First-principles data

With WC, we obtain for Cd₂STe (P3m1) (under biaxial strain of +1.5% in the (0001) plane) (remark: doubtful: the gap is so narrow that the bands may be crossed or inverted) a calculated E_gap of 0.04 eV. With TPSS, we obtain for Mn2CoPd (P4/mmm) a total magnetic moment per atom of 2.28 μ_B/atom. Calculations on a sheet of HfNbSe4 (on the lattice of HfVSe4) with PBEsol yield a D(E) averaged from about 0.2 eV below to about 0.2 eV above E_F of 0.413 states/eV per atom. Measurements on unstrained Sc2O3 (Ia-3) find a volume of 11.89 Å³/atom (296 K, diffraction). With rigid-ion Morse (force field), we obtain for scandia (R-3c) (+2% [0001] uniaxial strain) an average volume per atom of 11.8 Å3/atom.